At the PET-MAD-S 1.6 (machine-learned potential) level, Pb3Sn2ZnS6 (P4mm) shows a lowest ω<sub>opt</sub>(Γ) (< 0 if imaginary) of -156.0 cm^-1.
According to PBE+D3(BJ), wurtzite ZnTe (P63mc) has a lowest ω<sub>opt</sub>(Γ) (< 0 if imaginary) of 39.87 cm^-1.
At the SevenNet-0 (machine-learned potential) level, Sr<sub>3</sub>HfF<sub>10</sub> (Pmmm, orthorhombic) shows a lowest ω<sub>opt</sub>(Γ) (< 0 if imaginary) of 27.91 cm^-1.
According to LDA, SnBiSbTe<sub>4</sub> (R3m, rhombohedral) has a lowest ω<sub>opt</sub>(Γ) (< 0 if imaginary) of 35.48 cm^-1.
At the MACE-MPA-0 (machine-learned potential) level, RbLaAu4O8 (I-4) shows a lowest ω<sub>opt</sub>(Γ) (< 0 if imaginary) of 86.17 cm^-1.
According to optB88-vdW, tungsten trisulfide (WS<sub>3</sub>) (Pm-3m, cubic) ((111) in-plane biaxial strain of +1.2%) (remark: doubtful) has a lowest ω<sub>opt</sub>(Γ) (< 0 if imaginary) of -56.24 cm^-1.
According to SevenNet-0 (machine-learned potential), potassium yttrium tetrafluoride (KYF<sub>4</sub>) (R-3m, rhombohedral) (+1.5% shear deformation between [0001] and [1-100]) has a lowest ω<sub>opt</sub>(Γ) (< 0 if imaginary) of 84.91 cm^-1.
At the PBEsol level, GaAlN<sub>2</sub> (P3m1, trigonal) shows a lowest ω<sub>opt</sub>(Γ) (< 0 if imaginary) of 181.4 cm^-1, a ⟨ε<sub>∞</sub>⟩ of 5.129, a direction-averaged n(0) of 2.265 and a birefringence Δn (n<sub>e</sub> − n<sub>o</sub>) of 0.040. Experimentally, Al0.5Ga0.5N (alloy, P63mc) has an electronic permittivity of 4.4 (film, in the basal plane, infrared ellipsometry).
At the r2SCAN level, wurtzite indium nitride (P6<sub>3</sub>mc, hexagonal) (uniaxial strain ε = +3% along [0001]) shows a lowest ω<sub>opt</sub>(Γ) (< 0 if imaginary) of 85.23 cm^-1.
At the EAM (force field) level, L12 Cu<sub>3</sub>Au (Pm-3m, cubic) shows a lowest ω<sub>opt</sub>(Γ) (< 0 if imaginary) of 117.4 cm^-1.
According to PET-MAD-S 1.6 (machine-learned potential), InB<sub>3</sub>Sb<sub>4</sub> (Pm, monoclinic) has a lowest ω<sub>opt</sub>(Γ) (< 0 if imaginary) of 44.03 cm^-1.
At the PBE level, purple plague (Al2Au) (Fm-3m) shows a lowest ω<sub>opt</sub>(Γ) (< 0 if imaginary) of 219.0 cm^-1.
At the SevenNet-l3i5 (machine-learned potential) level, MnCoPtNi (Pmmm, orthorhombic) shows a lowest ω<sub>opt</sub>(Γ) (< 0 if imaginary) of 64.53 cm^-1.
According to PET-MAD-S 1.6 (machine-learned potential), In<sub>5</sub>GaAs<sub>5</sub>Sb (P3m1, trigonal) has a lowest ω<sub>opt</sub>(Γ) (< 0 if imaginary) of 27.41 cm^-1.
At the PET-MAD-S 1.6 (machine-learned potential) level, Mg5S4Te (I-4m2) shows a lowest ω<sub>opt</sub>(Γ) (< 0 if imaginary) of 60.26 cm^-1.
At the LDA level, tetragonal cesium superoxide shows a lowest ω<sub>opt</sub>(Γ) (< 0 if imaginary) of 161.5 cm^-1.
According to LDA, NiAs2 (C2/c) has a lowest ω<sub>opt</sub>(Γ) (< 0 if imaginary) of 28.68 cm^-1.
At the PBE level, 4H-silicon carbide (+1.5% (0001) biaxial strain, out-of-plane dimension fixed) shows a lowest ω<sub>opt</sub>(Γ) (< 0 if imaginary) of 190.7 cm^-1.
According to PET-MAD-S 1.6 (machine-learned potential), cubic strontium zirconate (Pm-3m, cubic) has a lowest ω<sub>opt</sub>(Γ) (< 0 if imaginary) of -72.11 cm^-1.
At the PBEsol level, Cd<sub>2</sub>PI (P3m1, trigonal) (uniaxial strain ε = +3% along [11-20]) shows a lowest ω<sub>opt</sub>(Γ) (< 0 if imaginary) of 31.63 cm^-1.
According to PBE, zircon lutetium orthovanadate (uniaxial strain ε = +3% along [001]) has a lowest ω<sub>opt</sub>(Γ) (< 0 if imaginary) of 88.65 cm^-1.
According to MACE-MPA-0 (machine-learned potential), ZnNiBi<sub>2</sub> (P-3m1, trigonal) has a lowest ω<sub>opt</sub>(Γ) (< 0 if imaginary) of 70.98 cm^-1.
At the PBEsol level, 4H-ZnS (P63mc) (+4.5% shear strain between [11-20] and [1-100]) shows a lowest ω<sub>opt</sub>(Γ) (< 0 if imaginary) of 53.99 cm^-1 and a ⟨ε<sub>∞</sub>⟩ of 6.077. In experiments on unstrained ZnS (phase not stated), the electronic permittivity is 5.13 (single crystal, square of refractive index extrapolated to long wavelength, prism refraction).
At the r2SCAN level, CuAlSSe (R3m, rhombohedral) shows a lowest ω<sub>opt</sub>(Γ) (< 0 if imaginary) of 63.03 cm^-1.